DFT results

Within LDA, PtNi3SiGe (P-6m2) is found to have a cell volume per atom of 11.9 Å³/atom.

Experiment gives MoSe2 (1H monolayer, P63/mmc) an electron mass of 0.8 m_e (monolayer, temperature dependence of Shubnikov-de Haas oscillation amplitude). MoSe2 (P-6m2) (at 0.5 GPa) was studied in LDA, where its electron band mass equals 0.62 m₀.

Pb3SnSeTe2S (Fmm2) was studied in r2SCAN50 (remark: doubtful: it includes the strain energy of another functional's geometry), where its ΔE relative to the Pmm2 ordered structure (46% unlike pairs) equals -19.97 meV per atom.

Within HISS+SOC, Mg2AgF5 (magnesium silver fluoride) (Cmcm) (+2% biaxial strain in the (001) plane, other dimensions held) is found to have a theoretical Eg^dir of 5.288 eV, a strain-induced change in total energy of 5.346 meV per atom and an average in-plane stress (σxx + σyy)/2 (tensile > 0) of 3.260 GPa.

MoRuIrO6 (P-3m1) (at 6 GPa) was studied in PBEsol (remark: doubtful: the cell isn't fully relaxed), where its net spin moment equals 0.19 Bohr magnetons per atom.

Within r2SCAN, intermetallic Ag3In2 (Fddd) is found to have a cell volume per atom of 20.1 Å³/atom.

Within PBEsol, WMnFeGa (P4222) (at 10 GPa) is found to have an electronic DOS in a window of about ±0.4 eV centered on the Fermi energy of 0.567 states/eV per atom.

FrK2AgAu2Bi2 (C2/m) was studied in r2SCAN, where its electron band mass equals 0.23 m₀.

Within HSE12, GaSCl (Amm2) is found to have a theoretical Eg^dir of 4.631 eV.

Within HSE06, Ba6ZrO8 (barium zirconium oxide) (Fm-3m) (+4.5% shear strain between [110] and [001]) is found to have a mean NN distance of 2.436 Å, a smallest first-neighbour distance of zirconium of 2.154 Å and a longest Zr bond length in the first coordination shell of 2.155 Å.

Within MACE-MPA-0 (machine-learned potential), BaSr2Sc4O9 (barium strontium scandium oxide) (R-3m) is found to have a formation energy of -3.37 eV atom⁻¹.

intermetallic Cu4Ga (I-42m) was studied in BEEF-vdW, where its formation energy equals 0.19 eV atom⁻¹.

In2Al4As3P3 (P3m1) was studied in HSE06, where its cell volume per atom equals 23.3 Å³/atom.

Within SevenNet-0 (machine-learned potential), ScInAl2O6 (scandium indium aluminum oxide) (Cm) is found to have a cell volume per atom of 11.0 Å³/atom.

Ge4SSe2Te (P4/mmm) was studied in PET-MAD-S 1.6 (machine-learned potential) (remark: without LO-TO splitting), where its maximum zone-center phonon frequency (no LO-TO splitting) equals 187 cm^-1.

Pd5Li2Sb (palladium lithium antimonide) (I4/mmm) was studied in PBEsol, where its second-order elastic constant C33 equals 139.1 GPa, its second-order elastic constant C44 equals 68.37 GPa, its Voigt-Reuss-Hill Poisson ratio ν_VRH equals 0.356, its longitudinal wave speed cL in a polycrystal equals 4.156 km/s, its aggregate shear-wave velocity VS equals 1.962 km/s and its ΘD (elastic) equals 271.2 K.

intermetallic CrRu3 (Pm-3m) (+2.4% uniaxial strain along [001]) was studied in BEEF-vdW, where its cell volume per atom equals 13.6 Å³/atom.

In experiments on unstrained Cs2PtCl6 (Fm-3m), the optical gap is 2.16 eV (powder). vacancy-ordered double perovskite caesium hexachloroplatinate (+1.6% uniaxial strain along [110], other dimensions held) was studied in evGW0@r2SCAN, where its theoretical bandgap equals 5.09 eV.

Within PET-OMAD-S (machine-learned potential), CaCdV2O7 (calcium cadmium vanadium oxide) (C2) is found to have a cell volume per atom of 14.3 Å³/atom.

Within HSE06, K2CaCd2Te4 (C2/m) is found to have a theoretical Eg^dir of 2.112 eV.

Fe3PbTe2 (P63/mmc) (on the lattice of Fe3GeTe2) was studied in r2SCAN+rVV10, where its net spin moment equals 1.16 Bohr magnetons per atom.

When BiO2 (C2/c) is measured, the optical gap is 2.0 eV (monoclinic, powder, UV-Vis diffuse reflectance). BiO2 (C2/c) was studied in GW (G0W0 from r2SCAN), where its theoretical bandgap equals 2.25 eV.

P3Se4 (R-3m) was studied in LDA (remark: doubtful: it includes the strain energy of another functional's geometry), where its formation energy equals 0.09 eV atom⁻¹.

MgZn2O3 (P3m1) (+1.2% uniaxial strain along [11-20]) was studied in PBEsol, where its lowest optical phonon frequency at Γ (imaginary shown as negative) equals 54.81 cm^-1.